DFT results

According to DFT (PBE), Mo [Im-3m] (+1.5% biaxial strain in the (001) plane, other dimensions held) (remark: doubtful) has a strain-induced change in total energy of 13.04 meV/atom. At the PBE+D3(BJ) level, S3 Sb2 [No. 166] (-1.2% (0001) biaxial strain) (remark: without LO-TO splitting) shows a highest optical phonon frequency at Γ of 298 cm-1. According to HSE06@PBE, the cesium rubidium platinum iodide CsRbPtI6 [No. 216] (-0.8% (111) biaxial strain) has a theoretical minimum direct band gap of 1.194 eV. At the DFT-LDA level, PbSiS4 [P-4m2] shows a frequency of the lowest Γ-point optical mode (negative values denote imaginary frequencies) of 26.07 cm-1. At the r2SCAN meta-GGA level, C4 Mo1 Si3 [No. 156] shows a lattice constant a of 3.098 Å, a unit-cell parameter c of 10.59 Å, a crystal density of 4.306 g cm⁻³ and an average nearest-neighbour interatomic distance of 1.904 Å. According to DFT (PBEsol), intermetallic FePt2Ni3 [No. 123] (-2% (001) biaxial strain) has a lattice constant a of 2.582 Å, a unit-cell parameter c of 10.86 Å, a crystal density of 14.27 g cm⁻³, an average nearest-neighbour interatomic distance of 2.528 Å, a shortest Pt–X distance (X in the first shell) of 2.582 Å and a distance from Pt to its farthest first-shell neighbor of 2.635 Å. At the DFT (PBEsol) level, the osmium tin oxide OsSnO [No. 31] (+2.4% biaxial strain parallel to (001), zero out-of-plane strain) (remark: doubtful: the gap is so narrow that the bands may be inverted) shows a directionally averaged hole effective mass (harmonic mean) of 2.892 m0. At the PBE0 level, the scandium aluminum oxide ScAl3O6 [No. 146] (-1.5% (0001) biaxial strain) shows a theoretical minimum direct band gap of 8.275 eV. According to PET-OMat-S (machine-learned potential), Re3Cr3Pt2 [Amm2] has a formation enthalpy of -0.13 eV per atom. According to DFT (PBE), the cadmium indium aluminum oxide CdInAlO4 [No. 160] (at a pressure of 3 GPa) has a lattice constant a of 3.335 Å, a unit-cell parameter c of 27.16 Å, a crystal density of 6.058 g cm⁻³, an average nearest-neighbour interatomic distance of 2.006 Å, a shortest O–X distance (X in the first shell) of 1.847 Å and a distance from O to its farthest first-shell neighbor of 2.224 Å. According to MACE-MPA-0 (machine-learned potential), the tin zirconium germanide Sn4ZrGe5 [No. 160] has a bulk modulus of 49 GPa. At the DFT (PBE) level, monoclinic HfO2 shows a G_VRH of 95.00 GPa, a Young's modulus (Voigt–Reuss–Hill average) of 245.7 GPa, a VRH Poisson's ratio of 0.293, a polycrystalline longitudinal sound velocity of 5.742 km s⁻¹ and an aggregate shear-wave velocity V_S of 3.106 km s⁻¹. Experiment gives it a shear modulus of 109.2 GPa (powder, sonic resonance at room temperature) and a Young's modulus of 283.6 GPa (powder, sonic resonance at room temperature). Experiment gives HfO2 (phase not stated) a Poisson's ratio of 0.2.